Calculated properties

cubic lanthanum trihydride was studied in LDA (remark: doubtful), where its near-Fermi-level density of states (DOS, window half-width ≈ 0.2 eV) equals 0.040 states/eV per atom.

N-site C (site 5 of 8) in ordered Ga0.5Al0.5N (space group P3m1) (12.5% C) was studied in LDA (remark: doubtful), where its total spin moment per cell equals 0.209 Bohr magnetons and its max. atomic spin moment ms equals 0.061 Bohr magnetons.

Within rVV10, a neutral C monovacancy (site 7 of 8) in HfSi7C8 (space group Pm) (32-atom cell, from the pure elements) (remark: doubtful: it includes the strain energy of another functional's geometry) is found to have an energy of formation of 1.71 eV.

Within AM05, the ordered ZnS0.2Se0.4Te0.4(11-20) surface (space group R3m) (4.1 Å film) (remark: doubtful: it includes the strain energy of another functional's geometry) is found to have a surface energy γ of 0.27 J/m2.

Within LDA, Ga4TeSeS2 (space group Pm) is found to have a calculated Eg of 1.14 eV.

The (110) surface of C (space group Fd-3m) (7.5 Å film, hydrogen-capped) was studied in PBE+D3(BJ) (remark: doubtful: it includes the strain energy of another functional's geometry), where its E_surf with the bulk solid and H2 molecules as reference states equals -0.599 J/m2.

A neutral Te monovacancy (next to 3 W) in NbWTe4 (space group P-6m2) (24-atom cell) was studied in rev-vdW-DF2, where its avg. 1NN radial relaxation around the defect (+ outward, − inward) equals -0.183 Å and its max. displacement of host atoms equals 0.238 Å.

Within PW91, Hf-site Nb in HfWCN (space group P3m1) (1 in 9) (remark: doubtful: it includes the strain energy of another functional's geometry) is found to have a substitutional energy of 0.27 eV.

Within LDA, the (100) surface of CoNiGeSi (space group P21) (4.6 Å film) is found to have a vacuum work function of 4.87 eV.

HfZrO4 (space group I-4m2) was studied in SevenNet-l3i5 (machine-learned potential), where its atomic volume equals 14.5 Å3/atom.

the PtPdSi2(100) surface (space group Pmn21) (3.6 Å film) was studied in PET-OMat-S (machine-learned potential), where its surface energy γ equals 1.09 J/m2.

Within PBEsol, Bi substituting for Ge in GeSi4C (space group P3m1) (1 in 4) is found to have a substitutional energy of 2.20 eV.

Within PBEsol, RuO2 (space group Pa-3) is found to have an E_f of -1.08 eV/atom. When RuO2 (P42/mnm) is measured, the formation enthalpy is -305.1 kJ/mol (298 K, Kubaschewski thermochemical tables).

A (110) slab of cadmium oxide (CdO) (space group F-43m) (14.6 Å film) was studied in PBE+D3(BJ), where its CBM depth below vacuum equals 5.31 eV.

Fe-site Cr in MnFeNi (space group P3m1) (11.1% Cr) was studied in revPBE, where its near-Fermi-level density of states (DOS, window half-width ≈ 0.4 eV) equals 1.351 states/eV per atom.

Within rev-vdW-DF2, a freestanding sheet of ordered Sn0.25Ge0.75Se (space group P21/m) (2 layers) is found to have a mean NN distance of 2.594 Å, a thickness excluding van der Waals radii of 8.397 Å and an average layer-to-layer distance of 5.701 Å.

Within SCAN, the (10-10) surface of ScGaN2 (space group R-3m) (5.4 Å film) (remark: doubtful: the cells may differ in a second way, such as a distortion that only some of them made, so their differences needn't come from the stated change) is found to have an ionisation energy of 3.72 eV.

Within BLYP, Sc2AlN3 (space group P-3m1) is found to have a calculated Eg of 0.58 eV.

Within PBEsol, neutral Co on the Si site (next to 3 Co, 1 Ni and 6 Si) in CoNi2Si6 (space group P-3m1) (36-atom cell) is found to have a near-Fermi-level density of states (DOS, window half-width ≈ 0.4 eV) of 0.305 states/eV per atom, a spin polarization ratio near the Fermi energy of -10.19 %, a total spin moment per cell of 1.578 Bohr magnetons and a max. atomic spin moment ms of 1.121 Bohr magnetons.

titanium dioxide (TiO2) (space group P6222) was studied in PBE (remark: doubtful: it includes the strain energy of another functional's geometry), where its E_f equals -3.00 eV/atom. Experimentally, TiO2 (phase not stated) has a formation enthalpy of -944.1 kJ/mol (298 K).

Within AM05, ordered Ga0.4Al0.6 (space group Immm) is found to have a near-Fermi-level density of states (DOS, window half-width ≈ 0.2 eV) of 0.392 states/eV per atom.

A freestanding sheet of ordered GaTe0.5Se0.5 (space group R3m) (1 layer) was studied in rSCAN (remark: doubtful: it includes the strain energy of another functional's geometry), where its E_f equals -0.54 eV/atom.

Within PBE+D3(BJ), a neutral Cu interstitial defect in GeSi3C3Sn (space group P3m1) (32-atom cell, from the pure elements) (remark: doubtful: it includes the strain energy of another functional's geometry) is found to have an energy of formation of 1.23 eV.

Within PET-MAD-S 1.6+D3(BJ) (machine-learned potential), neutral Y on the Ga site in YSc2GaN4 (space group R3m) (32-atom cell, from the pure elements) is found to have an energy of formation of -2.53 eV.

2H-molybdenum diselenide (space group P63/mmc) was studied in PBE+D3(BJ), where its lattice parameter along the a axis equals 3.278 Å and its lattice parameter c equals 12.72 Å. Experimentally, MoSe2 (P63/mmc) has a = 3.3, c = 12.8 Å (hexagonal).

Within PBE, ordered Si0.5Ge0.5O2 (space group P21/c) is found to have an E_f of -2.09 eV/atom.

Within LDA, the (110) surface of half-Heusler TiPtGe (space group F-43m) (4.2 Å film) (remark: doubtful: it includes the strain energy of another functional's geometry) is found to have a surface energy γ of 2.11 J/m2.

Within LDA, ordered Ga0.5Al0.5BN2 (space group P3m1) is found to have a lattice parameter along the a axis of 2.839 Å and a lattice parameter c of 9.409 Å.

Within LDA, the (11-20) surface of PdCoOSe (space group R3m) (7.9 Å film) (remark: doubtful: it includes the strain energy of another functional's geometry) is found to have a surface energy γ of 0.72 J/m2.

Within EAM (force field), the Al2Cu(0001) surface (space group P-3m1) (12.4 Å film) is found to have a surface energy γ of 1.01 J/m2.

Within PBEsol, NaAg2 (space group P6/mmm) is found to have a lattice parameter along the a axis of 4.849 Å and a lattice parameter c of 2.807 Å.

Within PBE, a neutral P self-interstitial in indium triphosphide (InP3) (space group R-3m) (32-atom cell, In-rich) is found to have an energy of formation of 2.15 eV.